Task: estimate the PBE result for orthorhombic W4Ag3 in Fmm2 (-4.5% strain along the [001] axis, no transverse cell relaxation).
Answer: N(E) within ~0.2 eV of E_F 0.589 states/eV per atom, energy difference ΔE with respect to the unstrained lattice 32.51 meV/atom and σ (uniaxial, tension positive) -14.79 GPa

Task: estimate the PW91+U result for hexagonal LuYN2 in P-6m2 (at p = 5 GPa).
Answer: volume per atom 16.0 Å^3/atom

Task: estimate the PBEsol result for monoclinic Ti3PtSi4 in Pm.
Answer: volume per atom 14.5 Å^3/atom

Q: What does SevenNet-l3i5 (machine-learned potential) give for monoclinic Ag3Cu9Sn4 in Pm?
A: The VRH shear modulus G is 17.07 GPa, the VRH-averaged elastic modulus E is 48.41 GPa, the ν (Hill average) is 0.418, the longitudinal sound velocity v_l (polycrystalline) is 3.661 km/s, the transverse elastic wave velocity in the polycrystal is 1.374 km/s and the Debye temperature from elastic constants is 185.3 K.

Task: estimate the PBE+D3(BJ) result for monoclinic GeMgO2 in P2_1/m.
Answer: K_0 60 GPa

Task: estimate the HSE06 result for 2H-GaSb (at p = 2 GPa).
Answer: calculated E_g^dir 0.795 eV
When GaSb (P63mc) is measured, the band gap is 0.84 eV (nanostructure, monochromated valence EELS onset).

Q: What does PBEsol give for anatase-type ZrO2 (+1% strain along the [001] axis, no transverse cell relaxation) (remark: without LO-TO splitting)?
A: The highest-frequency Γ mode without LO–TO splitting is 610 cm-1.
As measured, unstrained ZrO2 (monoclinic, P21/c) has a highest zone-centre phonon of 757 cm⁻¹ (highest Raman-active mode, Raman spectroscopy).

Q: What does PBEsol give for a sheet of TaWS3Se (-2% uniaxial strain in its plane, at right angles to a shortest lattice vector) (remark: doubtful)?
A: The E_vac − E_F is 5.62 eV.

Q: What does PBE give for pyrite-type MgF2?
A: The volume per atom is 10.4 Å^3/atom.
In experiments on MgF2 (P42/mnm), the volume is 10.73 Å³/atom (diffraction).

Q: What does optB86b-vdW give for rhombohedral Al3Ga3WO12 in R3 (remark: doubtful)?
A: The CBM effective mass is 4.92 mₑ.

Task: estimate the LDA result for cubic Li2AgPb in F-43m.
Answer: volume per atom 17.4 Å^3/atom
As measured, Li2AgPb (F-43m) has a volume of 18.61 Å³/atom (diffraction).

Task: estimate the PET-OMat-S (machine-learned potential) result for PbSnS2 in R-3m.
Answer: VRH shear modulus G 26.52 GPa, VRH-averaged elastic modulus E 68.42 GPa, elastic stiffness constant C11 87.76 GPa, elastic stiffness constant C12 30.31 GPa, elastic stiffness constant C13 44.27 GPa and elastic stiffness constant C33 74.80 GPa

Task: estimate the PBE result for tetragonal SrPbSn2O6 in I-42m (+2% strain along the [001] axis, no transverse cell relaxation).
Answer: calculated bandgap energy 1.23 eV

Q: What does PBEsol give for rhombohedral NiFe in R-3m?
A: The N(E) within ~0.2 eV of E_F is 0.896 states/eV per atom, the avg. Fermi velocity v_F is 3.531 10⁵ m/s, the spin polarization near the Fermi level is -46.50 % and the largest on-site spin moment is 2.429 μB.
As measured, NiFe (alloy, Fm-3m) has an ordered moment of 2.6 μB (for Fe, neutron diffuse scattering).

Q: What does LDA give for Cu2Se in Pn-3m?
A: The elastic stiffness constant C11 is 69.66 GPa, the elastic stiffness constant C12 is 67.10 GPa and the elastic stiffness constant C44 is -2.20 GPa.

Q: What does PBEsol give for magnetite (Fe3O4) (under uniaxial strain of +1% in the [001] direction)?
A: The volume per atom is 10.1 Å^3/atom.
When unstrained Fe3O4 (Fd-3m) is measured, the volume is 10.57 Å³/atom (293 K, diffraction).

Q: What does PBE+U give for orthorhombic Cs2VW5O18 in Cmmm?
A: The E_form is -2.30 eV per atom.

Task: estimate the PBE result for monoclinic ordered Ge0.5Si0.5O2 in C2 (+1.5% (001) biaxial strain).
Answer: calculated bandgap energy 4.13 eV

Task: estimate the MACE-MPA-0 (machine-learned potential) result for t-HfO2 (under uniaxial strain of +0.8% in the [100] direction).
Answer: volume per atom 11.3 Å^3/atom
Experiment gives unstrained HfO2 (P21/c) a volume of 11.53 Å³/atom (diffraction).

Task: estimate the PET-OMat-S (machine-learned potential) result for hexagonal TaCrN2 in P-6.
Answer: K_0 275 GPa

Task: estimate the PET-OMat-S (machine-learned potential) result for tetragonal Ga3Al2As3Sb2 in I-4m2 (under uniaxial strain of +0.75% in the [110] direction).
Answer: volume per atom 26.3 Å^3/atom

Task: estimate the revPBE+D3(BJ) result for wurtzite InN in P63mc.
Answer: elastic stiffness constant C44 43.55 GPa, ν (Hill average) 0.327, empirical Vickers hardness estimate 7.485 GPa, longitudinal sound velocity v_l (polycrystalline) 5.354 km/s, transverse elastic wave velocity in the polycrystal 2.713 km/s and Debye temperature from elastic constants 360.2 K
As measured, InN (P63mc) has a Vickers hardness of 11.2 GPa and a Debye temperature of 674 K (300 K). As measured, InN (P63mc) has a C44 of 55 GPa (film, grazing-incidence inelastic x-ray scattering).

Task: estimate the PBE result for rhombohedral ordered Al1.5Ga0.5O3 in R3.
Answer: CBM effective mass 0.37 mₑ

Q: What does PET-OMAD-S (machine-learned potential) give for 8H-SiC (under uniaxial strain of +0.5% in the [1-100] direction)?
A: The energy difference ΔE with respect to the unstrained lattice is 0.374 meV/atom and the σ (uniaxial, tension positive) is 2.244 GPa.